Compound  Space group  System  Functional  Remark  Result  lab value
Ge1 Ni1  P6$_{3}$/mmc  -  DFT (PBEsol)  -  electronic DOS in a window of about ±0.2 eV centered on the Fermi energy 0.476 states/eV per atom; Fermi velocity averaged over the Fermi surface 6.805 10⁵ m/s; total energy with respect to the Pnma structure 39.46 meV atom⁻¹  -
HfZrNb2Si4  Pmmm  at 9 GPa  DFT (PBEsol)  -  electronic DOS in a window of about ±0.2 eV centered on the Fermi energy 0.488 states/eV per atom  -
Fe1 Pt1  Pm-3m  -  DFT (PBE)  not the ground state  electronic DOS in a window of about ±0.2 eV centered on the Fermi energy 1.340 states/eV per atom; Fermi velocity averaged over the Fermi surface 3.080 10⁵ m/s; DOS spin polarization near E$_{F}$ -81.30 %; highest spin magnetic moment among all atomic sites 3.021 μ_B  Fe1 Pt1 (P4/mmm): ordered moment = 2.8 μB (for Fe)
Ag2 Au1 Pd2  Aea2  -  DFT (r2SCAN)  -  electronic DOS in a window of about ±0.2 eV centered on the Fermi energy 0.407 states/eV per atom  -
Bi2 Pt1  I4/mmm  -  DFT (LDA)  -  electronic DOS in a window of about ±0.2 eV centered on the Fermi energy 0.437 states/eV per atom  -
Y2SbTe2S  P-3m1  -  DFT (r2SCAN)  -  electronic DOS in a window of about ±0.2 eV centered on the Fermi energy 0.538 states/eV per atom  -
Ag3 Cu3 Sn2  Pmm2  -  DFT (LDA)  -  electronic DOS in a window of about ±0.2 eV centered on the Fermi energy 0.260 states/eV per atom; G$_{Hill}$ 30.45 GPa; VRH-averaged elastic modulus E 84.14 GPa  -
Li2 Mo1 O4 Zr1  P-6m2  -  DFT (PBE)  -  electronic DOS in a window of about ±0.2 eV centered on the Fermi energy 0.613 states/eV per atom  -
Sr2CrReO6  Fm-3m  -  DFT (r2SCAN)  doubtful  electronic DOS in a window of about ±0.2 eV centered on the Fermi energy 0.251 states/eV per atom; DOS spin polarization near E$_{F}$ -100 %; highest spin magnetic moment among all atomic sites 2.538 μ_B  -
MnPtNiIn  F-43m  -  revPBE  -  electronic DOS in a window of about ±0.2 eV centered on the Fermi energy 0.584 states/eV per atom; Fermi velocity averaged over the Fermi surface 5.470 10⁵ m/s; DOS spin polarization near E$_{F}$ -29.10 %; highest spin magnetic moment among all atomic sites 3.706 μ_B  -
NbCoAl2  I-4m2  -  revPBE  -  electronic DOS in a window of about ±0.2 eV centered on the Fermi energy 0.799 states/eV per atom; Fermi velocity averaged over the Fermi surface 2.554 10⁵ m/s  -
Fe1 La2 O6 Sc1  P4/mmm  -  DFT (PBEsol)  -  electronic DOS in a window of about ±0.2 eV centered on the Fermi energy 0.400 states/eV per atom; DOS spin polarization near E$_{F}$ -77.44 %  -